* TaPt₂Ni [I4̄m2]: r²SCAN-L average volume per atom 14.8 Å^3/atom
* KCoF₃ [P4/mmm]: SevenNet-l3i5 (machine-learned potential) average volume per atom 13.7 Å^3/atom [experiment: KCoF3 (Pm-3m): volume 13.49 Å³/atom (diffraction)]
* Hf₂TiS₄Se₂ [Cm], +1% biaxial strain in the (001) plane: r²SCAN+D3(BJ) average volume per atom 22.5 Å^3/atom
* Zr3Ti3C2N4 [Pmm2], +1.2% uniaxial strain along [010]: PET-OMAD-S (machine-learned potential) average volume per atom 10.9 Å^3/atom